First-principles data

Calculations on TiNbRu2Co2 (Imm2, #44) with HSE06 yield a density of states within about 0.2 eV of the Fermi level of 0.891 states/eV per atom.
With SCAN, we obtain for WPt2Se4STe (Cm, #8) (remark: doubtful: it includes the strain energy of another functional's geometry) a formation energy of -0.28 eV/atom.
With HSE06, we obtain for MgAg6Al (P4/mmm, #123) a calculated band gap of 0.00 eV.
Calculations on NaBaLaBr6 (P3, #143) (+1% (0001) biaxial strain, out-of-plane dimension fixed) with M08-HX yield a calculated band gap of 7.07 eV.
Calculations on C15b MgLuNi4 with r²SCAN yield a volume of 13.6 Å³/atom.
Calculations on scheelite-type YVO4 (-3% axial strain in the [001] direction) with GGA-PBEsol (remark: doubtful) yield an electron effective mass of 3.06 m_e.
With GGA-PBEsol, we obtain for PtCu5Al4 (P3m1) (-1.2% biaxial strain in the (0001) plane) an energy relative to the unstrained cell of 3.479 meV/atom and a mean in-plane stress, positive in tension of -3.379 GPa.
With HSE06+D3(BJ), we obtain for HfTiV2Se2Te6 (P1, #1) (at the lattice parameters of HfTiZr2Se2Te6) a magnetic moment of 0.25 μB/atom.
With rev-vdW-DF2, we obtain for GaS (R-3m) (at 4 GPa) a hole mass (harmonic mean over directions) of 0.325 m_e.
With r²SCAN+rVV10, we obtain for Zr4S6SeTe (P3m1, #156) a volume of 24.2 Å³/atom.
With sX-LDA, we obtain for B2NP (Pmn21, #31) a volume of 8.3 Å³/atom.
Calculations on mitrofanovite Pt3Te4 (R-3m) with rev-vdW-DF2 yield a volume of 23.9 Å³/atom. As measured, it has a volume of 23.21 Å³/atom (diffraction).
Calculations on MgZrIrAl (F-43m) with LDA yield an elastic constant C44 of 111.5 GPa, a Poisson's ratio (Hill average) of 0.309, a longitudinal speed of sound in a polycrystal of 5.395 km/s, a transverse speed of sound in a polycrystal of 2.836 km/s and an elastic Debye temperature of 374.5 K.
Calculations on V3Mn2ReCo3Pt3 (P-1) (+0.75% biaxial strain in the (100) plane) with PET-OMat-S (machine-learned potential) yield a volume of 13.0 Å³/atom.
With GGA-PBEsol, we obtain for Mg2CoPN4 (I-42m, #121) a volume of 10.9 Å³/atom.
Calculations on VCr2CoRh4 (I4/mmm, #139) with SevenNet-0 (machine-learned potential) yield a volume of 13.3 Å³/atom.
With N12, we obtain for USbS (I4/mmm) a magnetic moment of 0.89 μB/atom.
With PBEsol+SOC, we obtain for MnFe2PtNi4 (P4/mmm) a density of states within about 0.2 eV of the Fermi level of 1.004 states/eV per atom, a largest spin moment on one atom of 2.866 μB and a largest orbital moment on one atom, in size of 0.074 μB.
Calculations on Rb2RuF6 (P-3m1, #164) (at the lattice parameters of Cs2RuF6) with CHGNet 0.3.0 (machine-learned potential) yield an elastic constant C11 of 11.29 GPa, an elastic constant C12 of 2.90 GPa, an elastic constant C13 of -3.51 GPa, an elastic constant C33 of 0.40 GPa and an elastic constant C44 of 1.17 GPa.
With r²SCAN+D3(BJ), we obtain for Au4Ga4Se7Te (P3m1, #156) a density of states within about 0.4 eV of the Fermi level of 0.480 states/eV per atom.
Calculations on FeNiPt6 (I4/mmm, #139) with SevenNet-0 (machine-learned potential) yield a formation energy of 0.03 eV/atom.
With r²SCAN, we obtain for CaAg2Se4 (I41/a, #88) (pressurized to 1 GPa) a change in volume of -2.431 %.
Calculations on NbHf2Te3SSe2 (Cm, #8) with r²SCAN (remark: doubtful: it includes the strain energy of another functional's geometry) yield a formation energy of -1.09 eV/atom.
With GGA-PBEsol, we obtain for PtI2Br (C2/c, #15) (-1% (001) biaxial strain) (remark: doubtful: it relaxed to a cell whose proportions differ from the given one's by over 8%) a volume of 30.4 Å³/atom.